Computed values

Sc3CoC4 (Immm) was studied in DFT (PBE), where its volume per atom equals 11.1 Å³ per atom. When it is measured, the volume is 11.11 Å³/atom (293 K, diffraction). PdLi3H7 (R3m, no. 160) was studied in r2SCAN meta-GGA, where its volume per atom equals 8.5 Å³ per atom. SnPtMgLi (F-43m, no. 216) was studied in r2SCAN meta-GGA, where its volume per atom equals 16.7 Å³ per atom. As measured, it has a volume of 16.36 Å³/atom (diffraction). Within r2SCAN+rVV10, GaZnAsTe (Pmn21, no. 31) is found to have a volume per atom of 25.1 Å³ per atom.